HSE06 run on ScZr₂Au₃Al₃ (No. 38), +2% (001) biaxial strain finished: density of states within about 0.2 eV of the Fermi energy = 0.327 states/eV per atom, strain energy = 9.863 meV atom⁻¹, avg. in-plane stress (+ = tension) = 4.041 GPa
vdW-DF run on Pd₂AuTe₆ (No. 162), +1.2% (0001) biaxial strain finished: density of states within about 0.2 eV of the Fermi energy = 0.535 states/eV per atom
HSE06 run on SrAgSn (No. 187) (remark: doubtful) finished: ⟨vF⟩ = 9.674 10⁵ m/s
r2SCAN run on GaAl₅P₄Sb₂ (No. 8) finished: mean atomic volume = 23.1 Å³ per atom
PBEsol run on Ba2TiSnO6 (Fm-3m), -0.75% biaxial strain in the (001) plane finished: mean atomic volume = 13.1 Å³ per atom
rev-vdW-DF2 run on V₄SeTe₇ (No. 156) finished: density of states within about 0.4 eV of the Fermi energy = 0.588 states/eV per atom, spin polarisation in the vicinity of the Fermi level = -18.01 %, highest spin moment of any atom = 0.874 Bohr magnetons
LDA run on Mn₂FeSi (No. 139) finished: mean atomic volume = 10.3 Å³ per atom
r2SCAN run on Ta₂Mo₂CN₃ (No. 156) finished: density of states within about 0.2 eV of the Fermi energy = 0.308 states/eV per atom
PBEsol run on InGa₂Se₄ (No. 111) finished: mean atomic volume = 26.9 Å³ per atom
SevenNet-l3i5 (machine-learned potential) run on In5GaP3Sb3 (Pmm2) finished: lowest optical phonon frequency at Γ (imaginary shown as negative) = 32.11 cm-1
r2SCAN+rVV10 run on C₄Cl₆Ge₂O₄Ru (No. 14), under 1 GPa (remark: doubtful) finished: reciprocal of the direction-averaged inverse hole effective mass = 3.490 m₀
HSE06 run on NiPbH₆ (No. 166), +1.2% (101̄0) biaxial strain finished: calculated smallest direct gap = 3.170 eV, strain energy = 0.493 meV atom⁻¹, avg. in-plane stress (+ = tension) = 0.993 GPa
r2SCAN run on Ga₆O (No. 166) finished: mean atomic volume = 20.4 Å³ per atom
PET-OMat-S (machine-learned potential) run on Ga₆NAs₅ (No. 156) finished: elastic stiffness c44 = 32.44 GPa, Voigt-Reuss-Hill Poisson ratio ν_VRH = 0.293, estimated Vickers hardness (empirical correlation) = 4.590 GPa, longitudinal sound speed in the polycrystalline material = 4.499 km s⁻¹, vt (polycrystal) = 2.434 km s⁻¹, Debye temperature ΘD from the average sound velocity = 289.6 K
r2SCAN run on Gd₂AgZn (No. 123) finished: density of states within about 0.2 eV of the Fermi energy = 0.723 states/eV per atom, ⟨vF⟩ = 3.492 10⁵ m/s, spin polarisation in the vicinity of the Fermi level = 17.21 %, highest spin moment of any atom = 6.949 Bohr magnetons
mBEEF run on HfSSe (No. 12), under 1.5 GPa finished: electron effective mass = 0.56 m₀
PBEsol run on LiCuAg₂Cl₄ (No. 38) finished: ΔE relative to the I4̄2m configuration = 0.230 meV atom⁻¹
PBEsol+DMFT run on YTiF₆ (No. 225), -0.5% (110) biaxial strain finished: max. long-lived d moment (PM state) = 0.978 Bohr magnetons, largest unscreened (instantaneous) d-shell local moment = 1.210 Bohr magnetons
optPBE-vdW run on InBiSe₂ (No. 123) finished: mean atomic volume = 28.5 Å³ per atom
r2SCAN+D3(BJ) run on C₉H₆FeO₈ (No. 2), under 1.5 GPa finished: unit-cell edge length a = 6.055 Å, cell parameter along the c axis = 10.04 Å, crystal density = 1.994 g/cm³, mean NN distance = 1.173 Å, minimum distance from C to its nearest neighbors = 1.082 Å, longest C–X distance (X = first-shell neighbor) = 1.341 Å
r2SCAN run on orthorhombic CaZrO₃ finished: mean atomic volume = 13.0 Å³ per atom; vs expt.: volume = 12.87 Å³/atom (diffraction)
PBEsol run on Pb₂Cd₂SnSe₅ (No. 166), R3̄m ordering, 25% unlike pairs finished: E_f = -0.49 eV/atom
PET-OMAD-S (machine-learned potential) run on InTe₂ (No. 194) (remark: doubtful: it includes the strain energy of another functional's geometry) finished: E_f = -0.06 eV/atom
PBEsol run on MnNi₃Ga₂ (No. 164), magnetic moments in a 120° spiral finished: density of states within about 0.4 eV of the Fermi energy = 0.633 states/eV per atom, highest spin moment of any atom = 3.285 Bohr magnetons